At the MACE-MPA-0 (machine-learned potential) level, Ca2InTaO6 [I4/m] (remark: without LO-TO splitting) shows a top optical phonon of 800 cm⁻¹.
At the DFT (PBEsol) level, PdCu3 [Pm-3m] (same cell size and shape as PdAu3) (remark: without LO-TO splitting) shows a top optical phonon of 92 cm⁻¹.
At the MACE-MPA-0 (machine-learned potential) level, CaAl2HfO6 [I-42m] (remark: without LO-TO splitting) shows a top optical phonon of 787 cm⁻¹.
According to DFT (PBEsol), Mg3BiPAs2 [P-6m2] (1 GPa) (remark: without LO-TO splitting) has a top optical phonon of 421 cm⁻¹.
At the DFT (PBE) level, Li7Pb2 [Cmmm] (remark: without LO-TO splitting) shows a top optical phonon of 356 cm⁻¹.
At the vdW-DF2 level, matlockite-type SrFCl (remark: without LO-TO splitting) shows a top optical phonon of 305 cm⁻¹.
At the MACE-MPA-0+D3(BJ) (machine-learned potential) level, Li2TaNbO6 [R-3] (remark: without LO-TO splitting) shows a top optical phonon of 898 cm⁻¹.
According to PBEsol+D3(BJ), trigonal selenium (biaxially strained by -0.8% in the (10-10) plane) (remark: without LO-TO splitting) has a top optical phonon of 199 cm⁻¹. When unstrained Se (trigonal selenium, P3121) is measured, the highest zone-centre phonon is 237 cm⁻¹ (single crystal, A1, Raman).
According to DFT (PBE), Sr2BiNbO6 [Amm2] (remark: without LO-TO splitting) has a top optical phonon of 816 cm⁻¹.
According to DFT (PBEsol), RhPt [R-3m] (remark: without LO-TO splitting) has a top optical phonon of 233 cm⁻¹.
According to MACE-MPA-0 (machine-learned potential), CaAgAs [P63/mmc] (remark: without LO-TO splitting) has a top optical phonon of 201 cm⁻¹.
At the PET-OMat-S (machine-learned potential) level, Ni3Cu3Sn2 [Pmm2] (remark: without LO-TO splitting) shows a top optical phonon of 236 cm⁻¹.
According to DFT (r2SCAN), SnSi5 [P3m1] (remark: without LO-TO splitting) has a top optical phonon of 494 cm⁻¹.
According to DFT (PBE), CdHgSTe [R3m] (remark: without LO-TO splitting) has a top optical phonon of 241 cm⁻¹.
At the DFT (PBE) level, ordered Mg0.5Cd0.5S [R-3m] (remark: without LO-TO splitting) shows a top optical phonon of 273 cm⁻¹.
At the DFT-LDA level, ordered Zn0.5Hg0.5Te [R3m] (biaxially strained by -1% in the (0001) plane) (remark: without LO-TO splitting) shows a top optical phonon of 183 cm⁻¹.
At the CHGNet 0.3.0 (machine-learned potential) level, GaAlAsSb [P3m1] (at 1.5 GPa) (remark: without LO-TO splitting) shows a top optical phonon of 229 cm⁻¹.
According to DFT (PBE), MgSnN2 (magnesium tin nitride) [R3m] (7.5 GPa) (remark: without LO-TO splitting) has a top optical phonon of 676 cm⁻¹.
According to PET-MAD-S 1.6 (machine-learned potential), GeSi2 [P-3m1] (ε_[1-100] = +1.2%, uniaxial) (remark: without LO-TO splitting) has a top optical phonon of 489 cm⁻¹.
According to DFT (PBEsol), ordered Si0.5Ge0.25Sn0.25 [Pmm2] (applied [100]–[001] shear of +1.5%) (remark: without LO-TO splitting) has a top optical phonon of 447 cm⁻¹.
At the DFT (PBE) level, Cd2Zn2Se3Te [Pmm2] (+2.4% shear strain between [001] and [010]) (remark: without LO-TO splitting) shows a top optical phonon of 195 cm⁻¹.
At the DFT (PBEsol) level, ordered Cd0.5Zn0.5Te [P-4m2] (-1.5% strain along [100], no Poisson relaxation) (remark: without LO-TO splitting) shows a top optical phonon of 179 cm⁻¹.
According to GFN1-xTB (tight binding), ordered Sn0.25Si0.75 [P3m1] (3 GPa) (remark: without LO-TO splitting) has a top optical phonon of 476 cm⁻¹.
At the DFT-LDA level, BiTaC2 [R3m] (remark: without LO-TO splitting) shows a top optical phonon of 752 cm⁻¹.
At the MACE-MPA-0+D3(BJ) (machine-learned potential) level, InGaAl2N4 [P-42m] (7.5 GPa) (remark: without LO-TO splitting) shows a top optical phonon of 715 cm⁻¹.
According to MACE-MPA-0 (machine-learned potential), cubic potassium antimonide (1 GPa) (remark: without LO-TO splitting) has a top optical phonon of 136 cm⁻¹.
At the DFT (PBE) level, α-quartz silica [P3221] (biaxially strained by +1% in the (0001) plane) (remark: without LO-TO splitting) shows a top optical phonon of 1140 cm⁻¹. When unstrained SiO2 (P3221) is measured, the highest zone-centre phonon is 1157 cm⁻¹ (1.5 K, infrared reflectivity fit).
According to DFT (PBEsol), tetrataenite (NiFe) (remark: without LO-TO splitting) has a top optical phonon of 300 cm⁻¹.
At the DFT (PBEsol) level, AlGa2N3 [Imm2] (biaxially strained by +1.5% in the (001) plane) (remark: without LO-TO splitting) shows a top optical phonon of 683 cm⁻¹.
According to DFT (PBE), VTaO4 [P-4m2] (remark: without LO-TO splitting) has a top optical phonon of 680 cm⁻¹.
At the DFT (PBE) level, TiGeO4 [Cmmm] (biaxially strained by +1% in the (100) plane) (remark: without LO-TO splitting) shows a top optical phonon of 753 cm⁻¹.
According to DFT (PBE), orthorhombic barium titanate (biaxially strained by +2.4% in the (100) plane) (remark: without LO-TO splitting) has a top optical phonon of 590 cm⁻¹. Experimentally, unstrained BaTiO3 (Amm2) has a highest zone-centre phonon of 532 cm⁻¹ (Raman scattering).